At the r2SCAN level, alpha-Hf shows a magnetic moment of 0.00 μ_B/atom. According to a learned potential, on a structure that the potential relaxed and DFT didn't, La3NdNi4 (P3m1) has a MLIP-relaxed volume (no DFT relaxation) of 24.91 A^3/atom, a MLIP formation energy (MLIP-relaxed structure, no DFT relaxation) of -0.232 eV per atom and an energy relative to competing phases from a machine-learning potential, on a geometry optimized with the potential but not with DFT of 75 meV per atom. At the r2SCAN level, MoSi2P4 (R3m) shows a theoretical density of 3.43 g/cm³, a signed distance to the hull of all other phases (positive above) of -15 meV per atom and a cohesive energy of 4.43 eV per atom. According to r2SCAN+rVV10, Ba2PdTiO6 (Fm-3m) has a magnetic moment of 0.00 μ_B/atom. At the r2SCAN level, the (0001) surface of WRu7 (P-6m2) (remark: on the WRu3 side of (0001), O next to W, H to Ru and W) shows a r2SCAN E_act for H2O_ads dissociation of 0.52 eV and a H2O dissociation TS energy (r2SCAN) of -0.13 eV. At the r2SCAN+rVV10 level, ReTeS (F-43m) shows an atomic volume of 21.3 A^3/atom. Experiment gives ReTeS (F-43m) a volume of 21.11 Å³/atom (296 K, diffraction). At the r2SCAN+rVV10 level, BeAlGe2AsTe (P3m1) shows a shear modulus of 45 GPa and an elastic modulus of 111 GPa. At the r2SCAN level, Re2Se3S (P-1) shows a magnetic moment of 0.00 μ_B/atom.